| Formula | Symmetry | Case | observed | Theory | Remark | Result |
|---|---|---|---|---|---|---|
| AsGeO6Y | P312 | temperature: 300 | - | Boltzmann equation in PET-MAD, on a structure that the potential relaxed and DFT didn't | - | mean LTC at room temperature (phonon Boltzmann equation, machine-learned force field) 15.44 W/m-K; highest principal lattice thermal conductivity at room temperature from the Peierls–Boltzmann equation with a machine-learned force field 16.86 W/m-K; lattice contribution to the thermal conductivity at room temperature, minimized over direction (Boltzmann equation, ML interatomic potential) 12.59 W/m-K; max-to-min anisotropy ratio of the phonon thermal conductivity at room temperature from BTE calculations with a machine-learned force field 1.34; isotopically pure mean κ_L at room temperature (MLIP, BTE) 15.58 W/m-K; mean relative phonon linewidth at room temperature (BTE, machine-learning potential) 0.95 % |
| IrGeAs | Pmn21 | temperature: 300 | - | Boltzmann equation in PET-MAD, on a structure that the potential relaxed and DFT didn't | - | mean LTC at room temperature (phonon Boltzmann equation, machine-learned force field) 17.06 W/m-K; highest principal lattice thermal conductivity at room temperature from the Peierls–Boltzmann equation with a machine-learned force field 19.73 W/m-K; lattice contribution to the thermal conductivity at room temperature, minimized over direction (Boltzmann equation, ML interatomic potential) 15.54 W/m-K; max-to-min anisotropy ratio of the phonon thermal conductivity at room temperature from BTE calculations with a machine-learned force field 1.27; isotopically pure mean κ_L at room temperature (MLIP, BTE) 17.51 W/m-K; mean relative phonon linewidth at room temperature (BTE, machine-learning potential) 0.54 % |
| Be2SiO4 (beryllium silicate) | I-42d | temperature: 300 | - | Boltzmann equation in PET-MAD, on a structure that the potential relaxed and DFT didn't | - | mean LTC at room temperature (phonon Boltzmann equation, machine-learned force field) 89.23 W/m-K; highest principal lattice thermal conductivity at room temperature from the Peierls–Boltzmann equation with a machine-learned force field 89.60 W/m-K; lattice contribution to the thermal conductivity at room temperature, minimized over direction (Boltzmann equation, ML interatomic potential) 88.49 W/m-K; max-to-min anisotropy ratio of the phonon thermal conductivity at room temperature from BTE calculations with a machine-learned force field 1.01; isotopically pure mean κ_L at room temperature (MLIP, BTE) 90.47 W/m-K; mean relative phonon linewidth at room temperature (BTE, machine-learning potential) 0.29 % |
| Fe4O9Ta2 | P-3c1 | temperature: 300, grain: 50 | - | Boltzmann equation in PET-OMat, on a structure that the potential relaxed and DFT didn't | - | mean LTC at room temperature (phonon Boltzmann equation, machine-learned force field) 3.29 W/m-K; highest principal lattice thermal conductivity at room temperature from the Peierls–Boltzmann equation with a machine-learned force field 3.65 W/m-K; lattice contribution to the thermal conductivity at room temperature, minimized over direction (Boltzmann equation, ML interatomic potential) 3.11 W/m-K; max-to-min anisotropy ratio of the phonon thermal conductivity at room temperature from BTE calculations with a machine-learned force field 1.17; isotopically pure mean κ_L at room temperature (MLIP, BTE) 3.35 W/m-K; mean relative phonon linewidth at room temperature (BTE, machine-learning potential) 4.04 % |
| SrHg2Bi2 | I41/amd | temperature: 300 | - | Boltzmann equation in PET-MAD, on a structure that the potential relaxed and DFT didn't | - | mean LTC at room temperature (phonon Boltzmann equation, machine-learned force field) 0.65 W/m-K; highest principal lattice thermal conductivity at room temperature from the Peierls–Boltzmann equation with a machine-learned force field 0.83 W/m-K; lattice contribution to the thermal conductivity at room temperature, minimized over direction (Boltzmann equation, ML interatomic potential) 0.29 W/m-K; max-to-min anisotropy ratio of the phonon thermal conductivity at room temperature from BTE calculations with a machine-learned force field 2.86; isotopically pure mean κ_L at room temperature (MLIP, BTE) 0.65 W/m-K; mean relative phonon linewidth at room temperature (BTE, machine-learning potential) 5.47 % |
| BaNiO3 (barium nickelate) | P63/mmc | temperature: 300 | - | Boltzmann equation in PET-MAD, on a structure that the potential relaxed and DFT didn't | - | mean LTC at room temperature (phonon Boltzmann equation, machine-learned force field) 17.21 W/m-K; highest principal lattice thermal conductivity at room temperature from the Peierls–Boltzmann equation with a machine-learned force field 45.36 W/m-K; lattice contribution to the thermal conductivity at room temperature, minimized over direction (Boltzmann equation, ML interatomic potential) 3.14 W/m-K; max-to-min anisotropy ratio of the phonon thermal conductivity at room temperature from BTE calculations with a machine-learned force field 14.47; isotopically pure mean κ_L at room temperature (MLIP, BTE) 18.34 W/m-K; mean relative phonon linewidth at room temperature (BTE, machine-learning potential) 1.37 % |
| O8W3Zn2 | P213 | temperature: 300, grain: 50 | - | Boltzmann equation in PET-MAD, on a structure that the potential relaxed and DFT didn't | - | mean LTC at room temperature (phonon Boltzmann equation, machine-learned force field) 7.41 W/m-K; highest principal lattice thermal conductivity at room temperature from the Peierls–Boltzmann equation with a machine-learned force field 7.41 W/m-K; lattice contribution to the thermal conductivity at room temperature, minimized over direction (Boltzmann equation, ML interatomic potential) 7.41 W/m-K; isotopically pure mean κ_L at room temperature (MLIP, BTE) 7.46 W/m-K; mean relative phonon linewidth at room temperature (BTE, machine-learning potential) 1.61 %; relative coherence contribution to the lattice thermal conductivity at room temperature (BTE, machine-learned potential) 4.14 % |
| BBeGaSe4 | I-4 | temperature: 300 | - | Boltzmann equation in PET-MAD, on a structure that the potential relaxed and DFT didn't | - | mean LTC at room temperature (phonon Boltzmann equation, machine-learned force field) 15.04 W/m-K; highest principal lattice thermal conductivity at room temperature from the Peierls–Boltzmann equation with a machine-learned force field 18.06 W/m-K; lattice contribution to the thermal conductivity at room temperature, minimized over direction (Boltzmann equation, ML interatomic potential) 13.53 W/m-K; max-to-min anisotropy ratio of the phonon thermal conductivity at room temperature from BTE calculations with a machine-learned force field 1.33; isotopically pure mean κ_L at room temperature (MLIP, BTE) 15.87 W/m-K; mean relative phonon linewidth at room temperature (BTE, machine-learning potential) 0.54 % |
| CaP2Zn2 | P-3m1 | temperature: 300, grain: 50 | thermal conductivity = 3.3 W/(m K) (295 K, experimental lattice thermal conductivity) | Boltzmann equation in PET-MAD, on a structure that the potential relaxed and DFT didn't | - | mean LTC at room temperature (phonon Boltzmann equation, machine-learned force field) 6.61 W/m-K; highest principal lattice thermal conductivity at room temperature from the Peierls–Boltzmann equation with a machine-learned force field 7.26 W/m-K; lattice contribution to the thermal conductivity at room temperature, minimized over direction (Boltzmann equation, ML interatomic potential) 5.31 W/m-K; max-to-min anisotropy ratio of the phonon thermal conductivity at room temperature from BTE calculations with a machine-learned force field 1.37; isotopically pure mean κ_L at room temperature (MLIP, BTE) 6.88 W/m-K; mean relative phonon linewidth at room temperature (BTE, machine-learning potential) 2.20 % |
| YScO2S | P3m1 | temperature: 300, grain: 20 | - | Boltzmann equation in PET-MAD, on a structure that the potential relaxed and DFT didn't | - | mean LTC at room temperature (phonon Boltzmann equation, machine-learned force field) 8.84 W/m-K; highest principal lattice thermal conductivity at room temperature from the Peierls–Boltzmann equation with a machine-learned force field 9.87 W/m-K; lattice contribution to the thermal conductivity at room temperature, minimized over direction (Boltzmann equation, ML interatomic potential) 6.79 W/m-K; max-to-min anisotropy ratio of the phonon thermal conductivity at room temperature from BTE calculations with a machine-learned force field 1.45; isotopically pure mean κ_L at room temperature (MLIP, BTE) 8.88 W/m-K; mean relative phonon linewidth at room temperature (BTE, machine-learning potential) 1.88 % |
| Zn2Ga2SnAs4Se | I-4m2 | temperature: 300 | - | Boltzmann equation in PET-MAD, on a structure that the potential relaxed and DFT didn't | - | mean LTC at room temperature (phonon Boltzmann equation, machine-learned force field) 13.57 W/m-K; highest principal lattice thermal conductivity at room temperature from the Peierls–Boltzmann equation with a machine-learned force field 15.60 W/m-K; lattice contribution to the thermal conductivity at room temperature, minimized over direction (Boltzmann equation, ML interatomic potential) 9.50 W/m-K; max-to-min anisotropy ratio of the phonon thermal conductivity at room temperature from BTE calculations with a machine-learned force field 1.64; isotopically pure mean κ_L at room temperature (MLIP, BTE) 14.01 W/m-K; mean relative phonon linewidth at room temperature (BTE, machine-learning potential) 0.84 % |
| Y2O3 (yttria) | P-3m1 | temperature: 300, grain: 20 | Y2O3 (Ia-3): thermal conductivity = 12.8 W/(m K) (295 K) | Boltzmann equation in PET-MAD, on a structure that the potential relaxed and DFT didn't | - | mean LTC at room temperature (phonon Boltzmann equation, machine-learned force field) 5.37 W/m-K; highest principal lattice thermal conductivity at room temperature from the Peierls–Boltzmann equation with a machine-learned force field 5.41 W/m-K; lattice contribution to the thermal conductivity at room temperature, minimized over direction (Boltzmann equation, ML interatomic potential) 5.28 W/m-K; max-to-min anisotropy ratio of the phonon thermal conductivity at room temperature from BTE calculations with a machine-learned force field 1.03; isotopically pure mean κ_L at room temperature (MLIP, BTE) 5.38 W/m-K; mean relative phonon linewidth at room temperature (BTE, machine-learning potential) 3.90 % |
| MgNb6O16 | P1 | temperature: 300 | - | Boltzmann equation in PET-MAD, on a structure that the potential relaxed and DFT didn't | - | mean LTC at room temperature (phonon Boltzmann equation, machine-learned force field) 3.92 W/m-K; highest principal lattice thermal conductivity at room temperature from the Peierls–Boltzmann equation with a machine-learned force field 4.76 W/m-K; lattice contribution to the thermal conductivity at room temperature, minimized over direction (Boltzmann equation, ML interatomic potential) 2.80 W/m-K; max-to-min anisotropy ratio of the phonon thermal conductivity at room temperature from BTE calculations with a machine-learned force field 1.70; isotopically pure mean κ_L at room temperature (MLIP, BTE) 3.92 W/m-K; mean relative phonon linewidth at room temperature (BTE, machine-learning potential) 2.41 % |
| CuPd4O5 | P42/m | temperature: 300 | - | Boltzmann equation in PET-MAD, on a structure that the potential relaxed and DFT didn't | - | mean LTC at room temperature (phonon Boltzmann equation, machine-learned force field) 35.46 W/m-K; highest principal lattice thermal conductivity at room temperature from the Peierls–Boltzmann equation with a machine-learned force field 36.45 W/m-K; lattice contribution to the thermal conductivity at room temperature, minimized over direction (Boltzmann equation, ML interatomic potential) 34.96 W/m-K; max-to-min anisotropy ratio of the phonon thermal conductivity at room temperature from BTE calculations with a machine-learned force field 1.04; isotopically pure mean κ_L at room temperature (MLIP, BTE) 37.50 W/m-K; mean relative phonon linewidth at room temperature (BTE, machine-learning potential) 0.60 % |
| ZnO | Ima2 | temperature: 300 | ZnO (wurtzite, P63mc): thermal conductivity = 54 W/(m K) (approximate value) | Boltzmann equation in PET-MAD, on a structure that the potential relaxed and DFT didn't | - | mean LTC at room temperature (phonon Boltzmann equation, machine-learned force field) 10.05 W/m-K; highest principal lattice thermal conductivity at room temperature from the Peierls–Boltzmann equation with a machine-learned force field 13.88 W/m-K; lattice contribution to the thermal conductivity at room temperature, minimized over direction (Boltzmann equation, ML interatomic potential) 7.31 W/m-K; max-to-min anisotropy ratio of the phonon thermal conductivity at room temperature from BTE calculations with a machine-learned force field 1.90; isotopically pure mean κ_L at room temperature (MLIP, BTE) 10.34 W/m-K; mean relative phonon linewidth at room temperature (BTE, machine-learning potential) 2.16 % |
| ordoñezite (zinc antimonate) | - | temperature: 300 | - | Boltzmann equation in PET-MAD, on a structure that the potential relaxed and DFT didn't | - | mean LTC at room temperature (phonon Boltzmann equation, machine-learned force field) 17.83 W/m-K; highest principal lattice thermal conductivity at room temperature from the Peierls–Boltzmann equation with a machine-learned force field 17.93 W/m-K; lattice contribution to the thermal conductivity at room temperature, minimized over direction (Boltzmann equation, ML interatomic potential) 17.63 W/m-K; max-to-min anisotropy ratio of the phonon thermal conductivity at room temperature from BTE calculations with a machine-learned force field 1.02; isotopically pure mean κ_L at room temperature (MLIP, BTE) 18.22 W/m-K; mean relative phonon linewidth at room temperature (BTE, machine-learning potential) 1.08 % |
| BeKP | Pnma | temperature: 300 | - | Boltzmann equation in PET-MAD, on a structure that the potential relaxed and DFT didn't | - | mean LTC at room temperature (phonon Boltzmann equation, machine-learned force field) 4.15 W/m-K; highest principal lattice thermal conductivity at room temperature from the Peierls–Boltzmann equation with a machine-learned force field 9.98 W/m-K; lattice contribution to the thermal conductivity at room temperature, minimized over direction (Boltzmann equation, ML interatomic potential) 1.21 W/m-K; max-to-min anisotropy ratio of the phonon thermal conductivity at room temperature from BTE calculations with a machine-learned force field 8.22; isotopically pure mean κ_L at room temperature (MLIP, BTE) 4.16 W/m-K; mean relative phonon linewidth at room temperature (BTE, machine-learning potential) 2.10 % |
| CoMg3O4 | Pm-3m | temperature: 300 | - | Boltzmann equation in PET-OMat, on a structure that the potential relaxed and DFT didn't | - | mean LTC at room temperature (phonon Boltzmann equation, machine-learned force field) 22.86 W/m-K; highest principal lattice thermal conductivity at room temperature from the Peierls–Boltzmann equation with a machine-learned force field 22.86 W/m-K; lattice contribution to the thermal conductivity at room temperature, minimized over direction (Boltzmann equation, ML interatomic potential) 22.86 W/m-K; max-to-min anisotropy ratio of the phonon thermal conductivity at room temperature from BTE calculations with a machine-learned force field 1.00; isotopically pure mean κ_L at room temperature (MLIP, BTE) 23.56 W/m-K; mean relative phonon linewidth at room temperature (BTE, machine-learning potential) 1.40 % |
| GeNi6O8 | Fm-3m | temperature: 300 | - | Boltzmann equation in PET-OMat, on a structure that the potential relaxed and DFT didn't | - | mean LTC at room temperature (phonon Boltzmann equation, machine-learned force field) 10.98 W/m-K; highest principal lattice thermal conductivity at room temperature from the Peierls–Boltzmann equation with a machine-learned force field 10.98 W/m-K; lattice contribution to the thermal conductivity at room temperature, minimized over direction (Boltzmann equation, ML interatomic potential) 10.98 W/m-K; max-to-min anisotropy ratio of the phonon thermal conductivity at room temperature from BTE calculations with a machine-learned force field 1.00; isotopically pure mean κ_L at room temperature (MLIP, BTE) 11.15 W/m-K; mean relative phonon linewidth at room temperature (BTE, machine-learning potential) 2.34 % |
| RbNaV2Si4O12 | C2/m | temperature: 300 | - | Boltzmann equation in PET-OMat, on a structure that the potential relaxed and DFT didn't | - | mean LTC at room temperature (phonon Boltzmann equation, machine-learned force field) 9.98 W/m-K; highest principal lattice thermal conductivity at room temperature from the Peierls–Boltzmann equation with a machine-learned force field 14.90 W/m-K; lattice contribution to the thermal conductivity at room temperature, minimized over direction (Boltzmann equation, ML interatomic potential) 0.93 W/m-K; max-to-min anisotropy ratio of the phonon thermal conductivity at room temperature from BTE calculations with a machine-learned force field 16.00; isotopically pure mean κ_L at room temperature (MLIP, BTE) 10.03 W/m-K; mean relative phonon linewidth at room temperature (BTE, machine-learning potential) 1.14 % |
| Ge4Li3MoNb3Ru4 | R3m | temperature: 300 | - | Boltzmann equation in PET-MAD, on a structure that the potential relaxed and DFT didn't | - | mean LTC at room temperature (phonon Boltzmann equation, machine-learned force field) 15.73 W/m-K; highest principal lattice thermal conductivity at room temperature from the Peierls–Boltzmann equation with a machine-learned force field 17.26 W/m-K; lattice contribution to the thermal conductivity at room temperature, minimized over direction (Boltzmann equation, ML interatomic potential) 12.67 W/m-K; max-to-min anisotropy ratio of the phonon thermal conductivity at room temperature from BTE calculations with a machine-learned force field 1.36; isotopically pure mean κ_L at room temperature (MLIP, BTE) 16.82 W/m-K; mean relative phonon linewidth at room temperature (BTE, machine-learning potential) 0.47 % |
| AlB2FeO6 | R-3 | temperature: 300, grain: 20 | - | Boltzmann equation in PET-OMat, on a structure that the potential relaxed and DFT didn't | without scattering by spins | mean LTC at room temperature (phonon Boltzmann equation, machine-learned force field) 18.66 W/m-K; highest principal lattice thermal conductivity at room temperature from the Peierls–Boltzmann equation with a machine-learned force field 19.15 W/m-K; lattice contribution to the thermal conductivity at room temperature, minimized over direction (Boltzmann equation, ML interatomic potential) 17.69 W/m-K; max-to-min anisotropy ratio of the phonon thermal conductivity at room temperature from BTE calculations with a machine-learned force field 1.08; isotopically pure mean κ_L at room temperature (MLIP, BTE) 18.90 W/m-K; MLIP lattice thermal conductivity in the a direction at room temperature from the phonon BTE 19.15 W/m-K |
| AgBaCuSnS4 | P31 | temperature: 300 | - | Boltzmann equation in PET-MAD, on a structure that the potential relaxed and DFT didn't | - | mean LTC at room temperature (phonon Boltzmann equation, machine-learned force field) 0.78 W/m-K; highest principal lattice thermal conductivity at room temperature from the Peierls–Boltzmann equation with a machine-learned force field 0.81 W/m-K; lattice contribution to the thermal conductivity at room temperature, minimized over direction (Boltzmann equation, ML interatomic potential) 0.77 W/m-K; max-to-min anisotropy ratio of the phonon thermal conductivity at room temperature from BTE calculations with a machine-learned force field 1.05; isotopically pure mean κ_L at room temperature (MLIP, BTE) 0.78 W/m-K; mean relative phonon linewidth at room temperature (BTE, machine-learning potential) 5.88 % |
| Cu6HfO8 | Fm-3m | temperature: 300, grain: 50 | - | Boltzmann equation in PET-OMat, on a structure that the potential relaxed and DFT didn't | - | mean LTC at room temperature (phonon Boltzmann equation, machine-learned force field) 8.41 W/m-K; highest principal lattice thermal conductivity at room temperature from the Peierls–Boltzmann equation with a machine-learned force field 8.41 W/m-K; lattice contribution to the thermal conductivity at room temperature, minimized over direction (Boltzmann equation, ML interatomic potential) 8.41 W/m-K; max-to-min anisotropy ratio of the phonon thermal conductivity at room temperature from BTE calculations with a machine-learned force field 1.00; isotopically pure mean κ_L at room temperature (MLIP, BTE) 8.48 W/m-K; mean relative phonon linewidth at room temperature (BTE, machine-learning potential) 2.33 % |
| Ge2HgTe5 | C2221 | temperature: 300 | - | Boltzmann equation in PET-MAD, on a structure that the potential relaxed and DFT didn't | - | mean LTC at room temperature (phonon Boltzmann equation, machine-learned force field) 0.94 W/m-K; highest principal lattice thermal conductivity at room temperature from the Peierls–Boltzmann equation with a machine-learned force field 1.08 W/m-K; lattice contribution to the thermal conductivity at room temperature, minimized over direction (Boltzmann equation, ML interatomic potential) 0.74 W/m-K; max-to-min anisotropy ratio of the phonon thermal conductivity at room temperature from BTE calculations with a machine-learned force field 1.45; isotopically pure mean κ_L at room temperature (MLIP, BTE) 0.96 W/m-K; mean relative phonon linewidth at room temperature (BTE, machine-learning potential) 2.30 % |
| MgO6Rh2Ti | R3 | temperature: 300 | - | Boltzmann equation in PET-MAD, on a structure that the potential relaxed and DFT didn't | - | mean LTC at room temperature (phonon Boltzmann equation, machine-learned force field) 17.71 W/m-K; highest principal lattice thermal conductivity at room temperature from the Peierls–Boltzmann equation with a machine-learned force field 18.56 W/m-K; lattice contribution to the thermal conductivity at room temperature, minimized over direction (Boltzmann equation, ML interatomic potential) 17.29 W/m-K; max-to-min anisotropy ratio of the phonon thermal conductivity at room temperature from BTE calculations with a machine-learned force field 1.07; isotopically pure mean κ_L at room temperature (MLIP, BTE) 17.80 W/m-K; mean relative phonon linewidth at room temperature (BTE, machine-learning potential) 1.04 % |
| BaNi2Co2O8 | Cmcm | temperature: 300 | - | Boltzmann equation in PET-MAD, on a structure that the potential relaxed and DFT didn't | - | mean LTC at room temperature (phonon Boltzmann equation, machine-learned force field) 21.05 W/m-K; highest principal lattice thermal conductivity at room temperature from the Peierls–Boltzmann equation with a machine-learned force field 30.71 W/m-K; lattice contribution to the thermal conductivity at room temperature, minimized over direction (Boltzmann equation, ML interatomic potential) 4.79 W/m-K; max-to-min anisotropy ratio of the phonon thermal conductivity at room temperature from BTE calculations with a machine-learned force field 6.41; isotopically pure mean κ_L at room temperature (MLIP, BTE) 21.78 W/m-K; mean relative phonon linewidth at room temperature (BTE, machine-learning potential) 0.68 % |
| MgSe2Zn | I-42d | temperature: 300 | - | Boltzmann equation in PET-MAD, on a structure that the potential relaxed and DFT didn't | - | mean LTC at room temperature (phonon Boltzmann equation, machine-learned force field) 15.51 W/m-K; highest principal lattice thermal conductivity at room temperature from the Peierls–Boltzmann equation with a machine-learned force field 15.63 W/m-K; lattice contribution to the thermal conductivity at room temperature, minimized over direction (Boltzmann equation, ML interatomic potential) 15.26 W/m-K; max-to-min anisotropy ratio of the phonon thermal conductivity at room temperature from BTE calculations with a machine-learned force field 1.02; isotopically pure mean κ_L at room temperature (MLIP, BTE) 16.31 W/m-K; mean relative phonon linewidth at room temperature (BTE, machine-learning potential) 0.77 % |
| rutile hafnia | - | temperature: 300, grain: 20 | HfO2 (phase not stated): thermal conductivity = 1.67 W/(m K) (311 K) | Boltzmann equation in PET-MAD, on a structure that the potential relaxed and DFT didn't | - | mean LTC at room temperature (phonon Boltzmann equation, machine-learned force field) 25.09 W/m-K; highest principal lattice thermal conductivity at room temperature from the Peierls–Boltzmann equation with a machine-learned force field 31.28 W/m-K; lattice contribution to the thermal conductivity at room temperature, minimized over direction (Boltzmann equation, ML interatomic potential) 22.00 W/m-K; max-to-min anisotropy ratio of the phonon thermal conductivity at room temperature from BTE calculations with a machine-learned force field 1.42; isotopically pure mean κ_L at room temperature (MLIP, BTE) 25.24 W/m-K; mean relative phonon linewidth at room temperature (BTE, machine-learning potential) 1.40 % |
| MgV2O6 | C2/m | temperature: 300 | - | Boltzmann equation in PET-MAD, on a structure that the potential relaxed and DFT didn't | - | mean LTC at room temperature (phonon Boltzmann equation, machine-learned force field) 4.55 W/m-K; highest principal lattice thermal conductivity at room temperature from the Peierls–Boltzmann equation with a machine-learned force field 6.19 W/m-K; lattice contribution to the thermal conductivity at room temperature, minimized over direction (Boltzmann equation, ML interatomic potential) 3.12 W/m-K; max-to-min anisotropy ratio of the phonon thermal conductivity at room temperature from BTE calculations with a machine-learned force field 1.98; isotopically pure mean κ_L at room temperature (MLIP, BTE) 4.56 W/m-K; mean relative phonon linewidth at room temperature (BTE, machine-learning potential) 3.89 % |
| AlLiO6Si2 | C2/c | temperature: 300 | thermal conductivity = 5.65 W/(m K) (spodumene, 298 K, natural) | Boltzmann equation in PET-MAD, on a structure that the potential relaxed and DFT didn't | - | mean LTC at room temperature (phonon Boltzmann equation, machine-learned force field) 5.04 W/m-K; highest principal lattice thermal conductivity at room temperature from the Peierls–Boltzmann equation with a machine-learned force field 7.12 W/m-K; lattice contribution to the thermal conductivity at room temperature, minimized over direction (Boltzmann equation, ML interatomic potential) 3.80 W/m-K; max-to-min anisotropy ratio of the phonon thermal conductivity at room temperature from BTE calculations with a machine-learned force field 1.88; isotopically pure mean κ_L at room temperature (MLIP, BTE) 5.07 W/m-K; relative coherence contribution to the lattice thermal conductivity at room temperature (BTE, machine-learned potential) 16.40 % |
| Ga6InN7 | R3m | temperature: 300 | - | Boltzmann equation in PET-MAD, on a structure that the potential relaxed and DFT didn't | - | mean LTC at room temperature (phonon Boltzmann equation, machine-learned force field) 88.07 W/m-K; highest principal lattice thermal conductivity at room temperature from the Peierls–Boltzmann equation with a machine-learned force field 105.25 W/m-K; lattice contribution to the thermal conductivity at room temperature, minimized over direction (Boltzmann equation, ML interatomic potential) 53.70 W/m-K; max-to-min anisotropy ratio of the phonon thermal conductivity at room temperature from BTE calculations with a machine-learned force field 1.96; isotopically pure mean κ_L at room temperature (MLIP, BTE) 104.32 W/m-K; mean relative phonon linewidth at room temperature (BTE, machine-learning potential) 0.22 % |